DFT results

## ZnSe (space group P4/nmm), +1.5% biaxial strain in the (001) plane
PBEsol+D3(BJ)-ATM results
E_strained − E_unstrained: 2.033 meV/atom
avg. in-plane stress (+ = tension): 1.052 GPa

## CrNbO₄ (space group I4̄m2, #119), biaxially strained by +2% in the (001) plane
r2SCAN results
V/N: 12.2 Å3/atom

## zincblende HgSe (space group F4̄3m, #216), biaxially strained by +2.4% in the (111) plane
Stillinger-Weber (force field) results
remark: without LO-TO splitting
ω_max(Γ): 211 1/cm
measured: unstrained HgSe (F-43m): highest zone-centre phonon 133 cm⁻¹ (90 K, Raman scattering)

## SiC (space group P6̄m2, #187)
r2SCAN results
remark: doubtful: it includes the strain energy of another functional's geometry
ΔEf: 1.12 eV atom⁻¹
measured: SiC (cubic, F-43m): formation enthalpy -66.9 kJ/mol (298 K)

## ordered SrZr₀.₅Ti₀.₅O₃ (space group Fm3̄m, #225)
WC results
E − E(I4/m): 15.07 meV/atom

## Mo4MnFeB4 (space group P4/m), +2% biaxial strain in the (001) plane
PBEsol results
calculated bandgap energy: 0.00 eV

## ScBAs₂ (space group Cm, #8)
r2SCAN+D3(BJ)+SOC results
average DOS within approximately ±0.4 eV of the Fermi level: 0.221 states/eV per atom

## simple cubic Sn
MACE-MPA-0 (machine-learned potential) results
V/N: 29.2 Å3/atom
measured: Sn (I41/amd): volume 27.05 Å³/atom (diffraction)

## TaTi2VSi4 (space group Pmm2)
optB88-vdW results
V/N: 14.8 Å3/atom

## Cd₂InSbO₂ (space group I4/mmm, #139), at 2.5 GPa
r2SCAN results
average DOS within approximately ±0.2 eV of the Fermi level: 0.110 states/eV per atom

## Mg₃CuZn₂O₆ (space group Cm, #8)
MACE-MPA-0 (machine-learned potential) results
Hill-averaged shear modulus GH: 36.70 GPa
Hill-averaged Young's modulus: 99.97 GPa
Poisson's ratio (Voigt–Reuss–Hill average): 0.362
longitudinal acoustic velocity (polycrystalline average): 6.431 km s⁻¹
polycrystalline transverse sound velocity: 2.992 km s⁻¹
elastic Debye temperature θD: 435.1 K

## ordered Sn₀.₂₅Si₀.₇₅ (space group R3m, #160)
PBEsol results
wavenumber of the lowest-lying optical phonon at the Brillouin zone centre (negative if imaginary): 73.53 1/cm